Calculated properties

LiBeN [P21/c] was studied in hybrid DFT (HSE06), where its theoretical min. direct gap equals 4.185 eV. Within HSE06+D3(BJ), a sheet of Sb4SeTe5 [P2/m] (1 layer) is found to have a theoretical min. direct gap of 1.193 eV. the K₂Pd₃Te₄ (001) surface [Fmmm] (13.5 Å film) was studied in HSEsol, where its theoretical min. direct gap equals 1.232 eV. Within HISS+SOC, BaAgSbSe₃ [P2₁/m] is found to have a theoretical min. direct gap of 1.589 eV. Within mBEEF, the SrPb₂F₆ (110) surface [Immm] (10.1 Å film) is found to have a theoretical min. direct gap of 5.062 eV. the ScIrO₄ (001) surface [P2₁/c] (10.6 Å film) was studied in HISS+SOC (remark: doubtful), where its theoretical min. direct gap equals 1.169 eV. An ultrathin sheet of InGa₅TeSe₅ [Cm] (2 layers) was studied in HSE06+D3, where its theoretical min. direct gap equals 2.153 eV. Within hybrid DFT (HSE06), the K₂CdCl₄ (100) surface [C2/m] (5.7 Å film) is found to have a theoretical min. direct gap of 5.080 eV. the RbAgO₂ (100) surface [C2/c] (16.3 Å film) was studied in hybrid DFT (HSE06), where its theoretical min. direct gap equals 2.506 eV. Within hybrid DFT (HSE06), the (001) surface of BaSiSe3 [C2/m] (16.0 Å film) is found to have a theoretical min. direct gap of 3.213 eV. The (001) surface of K2MgH4 [I4/mmm] (13.4 Å film) was studied in r2SCAN+rVV10, where its theoretical min. direct gap equals 3.398 eV. Measurements on bulk SnS (Pnma) find a smallest direct gap of 1.23 eV (20 K, photoreflectance). the tin(II) sulfide (100) surface [I4/m] (5.5 Å film) was studied in hybrid DFT (HSE06), where its theoretical min. direct gap equals 2.100 eV. Within rev-vdW-DF2, the (010) surface of Rb2AgNbS4 [Fddd] (13.5 Å film) is found to have a theoretical min. direct gap of 1.759 eV. CsH₂N [P2₁/m] was studied in DFT (LDA), where its theoretical min. direct gap equals 1.654 eV. TaMoReS₆ [Cm] was studied in rev-vdW-DF2, where its theoretical min. direct gap equals 0.992 eV. RuFeP₄ [P2/m] was studied in hybrid DFT (HSE06), where its theoretical min. direct gap equals 1.972 eV and its mh* (harmonic average over directions) equals 0.309 m_0.